First-principles data

vdW-DF-cx run on Sn4SSe3 (Pm) finished: computed smallest valence-to-conduction band gap at the same k-point = 0.647 eV; vs lab value: Sn4SSe3 (alloy, Pnma): band gap 0.94 eV (300 K)
HSE06@PBE run on Cs2NaBr3 (P-3m1), on the lattice of Cs2NaCl3 finished: computed smallest valence-to-conduction band gap at the same k-point = 5.494 eV
GLLB-SC run on Sn₃GeSi₂N₈ (Pm) finished: computed smallest valence-to-conduction band gap at the same k-point = 2.561 eV
PBE0 run on Ga₄SbAs₃ (P4̄3m) finished: computed smallest valence-to-conduction band gap at the same k-point = 1.306 eV; vs lab value: GaAs0.75Sb0.25 (alloy, F-43m): band gap 1.08 eV (film, 300 K, photoemission)
GW (G₀W₀@PBEsol) run on AlBN₂ (P4̄m2), ε_biax = -1.2% in the (001) plane finished: computed smallest valence-to-conduction band gap at the same k-point = 4.659 eV
HSE06@PBE run on matlockite-type SrFCl (P4/nmm) finished: computed smallest valence-to-conduction band gap at the same k-point = 7.329 eV
HSE06@PBE run on Pb₂GaNbO₆ (P4/mmm), ε_biax = -0.5% in the (100) plane finished: computed smallest valence-to-conduction band gap at the same k-point = 2.659 eV
HSE06@PBE run on Li₂BiNbO₆ (R3̄), under an applied pressure of 6 GPa finished: computed smallest valence-to-conduction band gap at the same k-point = 3.285 eV
PBE+D3(BJ) run on natrite (Na₂CO₃) finished: computed smallest valence-to-conduction band gap at the same k-point = 3.909 eV
HSE06@PBE run on HgZnS₂ (P3m1), -3.6% biaxial strain parallel to (0001), zero out-of-plane strain finished: computed smallest valence-to-conduction band gap at the same k-point = 1.536 eV
optB88-vdW run on TiPtS2Se2 (P3m1) (remark: doubtful: the gap is so narrow that the bands may be crossed or inverted) finished: computed smallest valence-to-conduction band gap at the same k-point = 0.271 eV
HSE06@PBE run on SnGe₂N₄ (Pm) finished: computed smallest valence-to-conduction band gap at the same k-point = 2.107 eV
PW91 run on NaHZnSiO₄ (P2₁2₁2₁) finished: computed smallest valence-to-conduction band gap at the same k-point = 3.600 eV
GGA-PBE run on Ba₂ZrPbO₆ (Fm3̄m), ε_biax = -0.75% in the (111) plane finished: computed smallest valence-to-conduction band gap at the same k-point = 2.454 eV
rSCAN run on In₂PAs (P4̄m2) finished: computed smallest valence-to-conduction band gap at the same k-point = 0.285 eV
GGA-PBE run on Y₃Sc₃InN₇ (R3m), +1.5% [0001] uniaxial strain finished: computed smallest valence-to-conduction band gap at the same k-point = 0.965 eV
GGA-PBE run on RbLiTa₂O₆ (Amm2) finished: computed smallest valence-to-conduction band gap at the same k-point = 2.889 eV
HSE06@PBE run on Hf3ZrO8 (P-4m2) finished: computed smallest valence-to-conduction band gap at the same k-point = 6.425 eV
GLLB-SC run on LiCuIn₂Te₄ (I4̄), ε_biax = +1% in the (001) plane finished: computed smallest valence-to-conduction band gap at the same k-point = 1.441 eV
GW (G₀W₀@PBE) run on TiO₂ (P3₂21), ε_biax = +2.4% in the (112̄0) plane finished: computed smallest valence-to-conduction band gap at the same k-point = 5.534 eV; vs lab value: unstrained TiO2 (anatase, I41/amd): smallest direct gap 3.98 eV (experiment quoted from earlier work)
GGA-PBE run on In₃GaO₆ (R3), ε_biax = +2% in the (0001) plane finished: computed smallest valence-to-conduction band gap at the same k-point = 1.368 eV
GGA-PBEsol run on HfSiO₄ (P6₃mc) finished: computed smallest valence-to-conduction band gap at the same k-point = 4.835 eV
r²SCAN run on CaF₂ (P4/mmm) finished: computed smallest valence-to-conduction band gap at the same k-point = 6.409 eV; vs lab value: CaF2 (fluorite, Fm-3m): smallest direct gap 11.7 eV (single crystal, Γ15-Γ1 interband transition, above exciton peak, reflection spectra)
HSE06@PBE run on GaAl₂N₃ (Cm), Cm ordering, 50% unlike pairs finished: computed smallest valence-to-conduction band gap at the same k-point = 4.706 eV; vs lab value: GaAl2N3 (alloy, P63mc): band gap 4.87 eV (film, optical transmittance and reflectance)
GW (G₀W₀@PBE) run on FeSi-type OsSi (P2₁3), ε_biax = +1% in the (111) plane finished: computed smallest valence-to-conduction band gap at the same k-point = 0.894 eV; vs lab value: unstrained OsSi (cubic FeSi type, P213): band gap 0.34 eV (300 K)
rVV10 run on GaB₂As₂P (Amm2) (remark: doubtful: the gap is so narrow that the bands may be crossed or inverted) finished: computed smallest valence-to-conduction band gap at the same k-point = 0.462 eV
vdW-DF-C09 run on PbZrBr₆ (P312) finished: computed smallest valence-to-conduction band gap at the same k-point = 2.510 eV
PBE0 run on enargite-type Cu₃PS₄ finished: computed smallest valence-to-conduction band gap at the same k-point = 3.061 eV
GW (G₀W₀@PBE) run on R-Nb2O5 (C2/m), +2% uniaxial strain along [100] finished: computed smallest valence-to-conduction band gap at the same k-point = 4.167 eV; vs lab value: unstrained Nb2O5 (orthorhombic T-phase, Pbam): band gap 3.42 eV (powder, UV-vis spectroscopy)
HSE06@PBE run on MgCdZn₂Te₄ (Cm), ε_biax = +0.75% in the (001) plane finished: computed smallest valence-to-conduction band gap at the same k-point = 1.977 eV
GGA-PBE run on CdGa₂O₄ (R3m) finished: computed smallest valence-to-conduction band gap at the same k-point = 1.581 eV; vs lab value: CdGa2O4 (Fd-3m): band gap 3.5 eV (powder, diffuse reflectance)
HSEsol run on SnO2 (R32) finished: computed smallest valence-to-conduction band gap at the same k-point = 3.667 eV; vs lab value: SnO2 (P42/mnm): band gap 3.62 eV (300 K)